{"formula": "Cu1 Hf1 In1 Pt1", "sg": "F-43m, No. 216", "xc": "HSE", "remark": "doubtful: it includes the strain energy of another functional's geometry", "heat of formation [eV per atom]": -0.7}
{"formula": "NaCdIrH6", "sg": "F-43m", "xc": "LDA", "remark": "doubtful: it includes the strain energy of another functional's geometry", "heat of formation [eV per atom]": -0.3}
{"formula": "Cl6 Ru1 Zr1", "sg": "P31m, No. 157", "xc": "LDA", "heat of formation [eV per atom]": -1.5}
{"formula": "Au2 Cu1 Fr1 Se2", "sg": "C2/m, No. 12", "xc": "r²SCAN", "heat of formation [eV per atom]": -0.5}
{"formula": "As1 Ga1 O4", "sg": "Cmmm, No. 65", "observed": "As1 Ga1 O4 (P3121): formation enthalpy = -240.6 kcal/mol (298 K)", "xc": "GGA-PBEsol", "heat of formation [eV per atom]": -1.6}
{"formula": "Al1 Cu1", "sg": "I41/amd, No. 141", "observed": "Al1 Cu1 (C2/m): formation enthalpy = -9.8 kcal/mol, or -0.212 eV/atom (298 K)", "xc": "LDA", "heat of formation [eV per atom]": -0.1}
{"formula": "ilmenite CdSnO3", "xc": "LDA", "heat of formation [eV per atom]": -1.7}
{"formula": "La2Fe2MnRhSi4", "sg": "C222", "xc": "GGA-PBEsol", "heat of formation [eV per atom]": -0.7}
{"formula": "Al1 C2 Nb2 W1", "sg": "P3m1, No. 156", "xc": "GGA-PBEsol", "heat of formation [eV per atom]": -0.4}
{"formula": "C1 Ge2 Si4 Sn1", "sg": "Cm, No. 8", "xc": "PET-OMAD-S (machine-learned potential)", "heat of formation [eV per atom]": 0.2}
{"formula": "Hf1 Mo2 Si2 Zr1", "sg": "Cm, No. 8", "xc": "GGA-PBEsol", "heat of formation [eV per atom]": -0.6}
{"formula": "Nb1 Zn2", "sg": "I4/mmm, No. 139", "xc": "TM", "remark": "doubtful: the cell isn't fully relaxed", "heat of formation [eV per atom]": -0.1}
{"formula": "Co4 Mg1 Se3 Te2", "sg": "P1, No. 1", "xc": "PET-OMat-S (machine-learned potential)", "heat of formation [eV per atom]": -0.2}
{"formula": "Ru1 W3", "sg": "Immm, No. 71", "xc": "RPA@r2SCAN", "heat of formation [eV per atom]": 0.2}
{"formula": "PdIn", "sg": "P63/mmc", "observed": "PdIn (Pm-3m): formation enthalpy = -122.8 kJ/mol (powder, 320 K, liquid-tin solution calorimetry)", "xc": "r²SCAN", "heat of formation [eV per atom]": -0.5}
{"formula": "Au1 Cs2 H5", "sg": "I4mm, No. 107", "xc": "GGA-PBEsol", "heat of formation [eV per atom]": -0.2}
{"formula": "Al1 In3 N4", "sg": "R3m, No. 160", "xc": "r2SCAN+rVV10", "remark": "doubtful: it includes the strain energy of another functional's geometry", "heat of formation [eV per atom]": -0.5}
{"formula": "Ir2 Ni1 Si6", "sg": "P-3m1, No. 164", "xc": "SevenNet-l3i5 (machine-learned potential)", "heat of formation [eV per atom]": -0.5}
{"formula": "B3 Rh2", "sg": "P63/mmc, No. 194", "xc": "GGA-PBEsol", "heat of formation [eV per atom]": -0.2}
{"formula": "Cd2 S2 Te1 Zn1", "sg": "Imm2, No. 44", "xc": "r²SCAN", "heat of formation [eV per atom]": -0.7}
{"formula": "Ni1 Ru1 Ta1 Zn1", "sg": "F-43m, No. 216", "xc": "HSE", "heat of formation [eV per atom]": -0.3}
{"formula": "Al1 La1 Te2", "sg": "Pm, No. 6", "xc": "PET-OMat-S (machine-learned potential)", "heat of formation [eV per atom]": -1.1}
{"formula": "Au1 Ca1 Sb1", "sg": "P63mc, No. 186", "xc": "optB86b-vdW", "remark": "doubtful: it includes the strain energy of another functional's geometry", "heat of formation [eV per atom]": -0.8}
{"formula": "Ag5 Li1 O8 Sb2", "sg": "P-4, No. 81", "xc": "GGA-PBEsol", "heat of formation [eV per atom]": -0.7}
{"formula": "Ca2 Ir1 O3", "sg": "Immm, No. 71", "xc": "SevenNet-0 (machine-learned potential)", "heat of formation [eV per atom]": -2.0}
{"formula": "O4 Sb1 Sc1", "sg": "C2/m, No. 12", "xc": "SevenNet-l3i5 (machine-learned potential)", "heat of formation [eV per atom]": -2.3}
{"formula": "As6 In7 N1", "sg": "R3m, No. 160", "xc": "HSE", "remark": "doubtful: it includes the strain energy of another functional's geometry", "heat of formation [eV per atom]": -0.2}
{"formula": "Mo1 Se3", "sg": "Im-3, No. 204", "xc": "HSE", "heat of formation [eV per atom]": -0.2}
{"formula": "Cu1 Pt4", "sg": "I4/mmm, No. 139", "xc": "r²SCAN", "heat of formation [eV per atom]": -0.1}
{"formula": "Ag2 Au1 Pt1", "sg": "P-6m2, No. 187", "xc": "SOGGA", "heat of formation [eV per atom]": 0.0}
{"formula": "As4 Ga3 In2 Sb1", "sg": "R3m, No. 160", "xc": "PET-MAD-S 1.6 (machine-learned potential)", "heat of formation [eV per atom]": -0.3}
{"formula": "Ru1 Ta5", "sg": "C2/m, No. 12", "xc": "r²SCAN", "heat of formation [eV per atom]": -0.2}